Calculations on MgAs2O6 [P-31m] with MACE-MPA-0 (machine-learned potential) yield an atomic volume of 11 Å³ per atom. With hybrid DFT (HSE06), we obtain for Pd2CoIn [P4/mmm] an atomic volume of 16 Å³ per atom. With MACE-MPA-0 (machine-learned potential), we obtain for hexagonal cadmium sulphide (-1% (10-10) biaxial strain) an atomic volume of 26 Å³ per atom. Measurements on unstrained CdS (P63mc) find a volume of 25.12 Å³/atom (diffraction). Calculations on RhPt8 [I4/mmm] (-0.75% uniaxial strain parallel to [001]) with DFT-PBEsol yield an atomic volume of 15 Å³ per atom. Calculations on Mg6Si2NF [Fm-3m] with TPSS yield an atomic volume of 16 Å³ per atom. Calculations on Zr2N2Te [P-3m1] (+1.5% uniaxial strain parallel to [11-20]) with MACE-MPA-0 (machine-learned potential) yield an atomic volume of 17 Å³ per atom. Calculations on Ba2PtCu [R3m] (-2.25% (0001) biaxial strain) with PET-OMat-S (machine-learned potential) yield an atomic volume of 36 Å³ per atom. Calculations on cubic Laves phase ZrCo2 with hybrid DFT (HSE06) yield an atomic volume of 13 Å³ per atom. Experimentally, it has a volume of 13.89 Å³/atom (diffraction). Calculations on Hf2Co2Cu [P4/mbm] with AM05 yield an atomic volume of 15 Å³ per atom. With mBEEF, we obtain for Co4AgIr [P4/mmm] an atomic volume of 13 Å³ per atom. Calculations on rock-salt NbC [Fm-3m] (+1.6% biaxial strain in the (110) plane) with DFT (r2SCAN) yield an atomic volume of 12 Å³ per atom. In the lab, unstrained NbC (Fm-3m) shows a volume of 11.16 Å³/atom (diffraction). With DFT (LDA), we obtain for Fe2AuPdNi4 [P4/mmm] an atomic volume of 12 Å³ per atom. Calculations on Hf2InGe [P4/mmm] with MS1 yield an atomic volume of 19 Å³ per atom. With DFT-PBEsol, we obtain for Sr2Pt3AuSn4 [P-4m2] an atomic volume of 23 Å³ per atom. With DFT-PBEsol, we obtain for ErCoC [P4_2/mmc] (+0.8% uniaxial strain parallel to [100]) an atomic volume of 14 Å³ per atom. With rev-vdW-DF2, we obtain for CaB2F8 [P-3m1] (+0.8% (0001) biaxial strain) an atomic volume of 12 Å³ per atom. When unstrained CaB2F8 (Pbca) is measured, the volume is 12.56 Å³/atom (diffraction). Calculations on HfTiNi2Si2 [R3m] (-0.5% (0001) biaxial strain) with DFT (r2SCAN) yield an atomic volume of 15 Å³ per atom. Calculations on Ag2CdBr2I2 [P1] with r2SCAN+SOC yield an atomic volume of 35 Å³ per atom. With DFT-PBEsol, we obtain for Nb2Mn3Al [P4/mmm] an atomic volume of 13 Å³ per atom. Calculations on Nb2VC [P6_3/mmc] with SevenNet-l3i5 (machine-learned potential) yield an atomic volume of 14 Å³ per atom. With DFT-PBEsol, we obtain for rock-salt yttrium nitride [Fm-3m] (-0.75% uniaxial strain parallel to [001]) an atomic volume of 14 Å³ per atom. As measured, unstrained YN (Fm-3m) has a volume of 14.65 Å³/atom (diffraction). With DFT-PBEsol, we obtain for HfIr7 [Fm-3m] an atomic volume of 15 Å³ per atom. Calculations on melilite-type Ba2CuGe2O7 with DFT (r2SCAN) yield an atomic volume of 16 Å³ per atom. Calculations on Cd4S3 [R-3m] with DFT-PBEsol yield an atomic volume of 21 Å³ per atom. With PET-OMat-S (machine-learned potential), we obtain for TiCo2Si6 [P-3m1] an atomic volume of 14 Å³ per atom. Calculations on niobium disulfide (NbS2) [R3m] with rev-vdW-DF2 yield an atomic volume of 19 Å³ per atom. Calculations on Au2ZnGeSe4 [Pmn2_1] with DFT (r2SCAN) yield an atomic volume of 25 Å³ per atom. With DFT-PBEsol, we obtain for Pb8S5Se3 [Cm] (Cm ordered phase, 50% dissimilar pairs) an atomic volume of 27 Å³ per atom. Calculations on ZrV2N [P4/nmm] with PET-OMat-S (machine-learned potential) yield an atomic volume of 13 Å³ per atom. With DFT (r2SCAN), we obtain for Mo4WAl [C2/m] (+1% (001) biaxial strain) an atomic volume of 16 Å³ per atom. Calculations on Mn3Ir [Pm-3m] with DFT (LDA) (remark: doubtful) yield an atomic volume of 11 Å³ per atom. Calculations on HfV5Cr2 [I4/mmm] with SevenNet-l3i5 (machine-learned potential) yield an atomic volume of 14 Å³ per atom.